SrAlSi in Cmcm, #63
functional: DFT-HSE06
calculated band gap: 0.00 eV
expt.: SrAlSi (phase not stated): band gap = 0 eV (a metal, no gap)

MgCdInBi in Pmmm
functional: MACE-MPA-0 (machine-learned potential)
remark: doubtful: it relaxed to a cell whose proportions differ from the given one's by over 8%
shear modulus (Hill average): 8.21 GPa
Young's modulus (Hill average): 23.17 GPa
Poisson's ratio (Hill average): 0.411
longitudinal speed of sound in a polycrystal: 2.720 km/s
transverse speed of sound in a polycrystal: 1.059 km/s
elastic Debye temperature: 120.5 K

CdIr2Sn2 in P-3m1
functional: MS0
density of states within about 0.2 eV of the Fermi level: 0.399 states/eV per atom

Cs2TiSe3 in Cmcm
functional: DFT-r2SCAN
calculated smallest direct gap: 1.233 eV

Ga₃Al₂As₅ in R3m, #160
functional: DFT-PBEsol
volume: 22.7 Å³ per atom

CdSnO₃ in Cmcm, #63
functional: SevenNet-0 (machine-learned potential)
remark: without LO-TO splitting
highest zone-center phonon frequency: 602 cm⁻¹

Cs2H2FI3 in Fmm2
functional: DFT-HSE06
calculated band gap: 4.38 eV

BaRuRhP₂ in I-4m2, #119
functional: TPSS
formation energy: -0.98 eV per atom

GdScO₂ in R-3m, #166
functional: PBEsol+SOC
net magnetic moment: 1.73 μB per atom

CsNbO₃ in R3m, #160
functional: DFT-PBEsol
mean electron effective mass: 1.67 electron masses

Zn4Sn3GeN8 in P1, at 5 GPa
functional: DFT-r2SCAN
volume: 12.5 Å³ per atom

SiC in I212121, at 20 GPa
functional: DFT-r2SCAN
volume: 10.0 Å³ per atom
expt.: SiC (R3m) at ambient pressure: volume = 10.35 Å³/atom (diffraction)

FeAsSiO in P4mm, #99
functional: PBEsol+SOC
remark: not the ground state
density of states within about 0.2 eV of the Fermi level: 0.829 states/eV per atom
largest spin moment on one atom: 3.236 μB
largest orbital moment on one atom, in size: 0.053 μB

CsLi2P in Pmmn
functional: PET-OMat-S (machine-learned potential)
shear modulus (Hill average): 11.90 GPa
Young's modulus (Hill average): 29.44 GPa
Poisson's ratio (Hill average): 0.237
longitudinal speed of sound in a polycrystal: 3.451 km/s
transverse speed of sound in a polycrystal: 2.025 km/s
elastic Debye temperature: 227.3 K

Ti₃CuRh₂ in P4/mmm, #123
functional: PBEsol+DMFT
largest lasting moment of a d shell in the paramagnet: 0.219 μB
largest instantaneous moment of a d shell: 1.643 μB
mass enhancement of the quasiparticles: 1.209

Zr3Pd2Zn in P4mm
functional: DFT-PBEsol
density of states within about 0.2 eV of the Fermi level: 0.817 states/eV per atom
shear modulus (Hill average): 43.46 GPa
Young's modulus (Hill average): 117.9 GPa
elastic constant C11: 170.8 GPa
elastic constant C12: 113.4 GPa
elastic constant C13: 122.9 GPa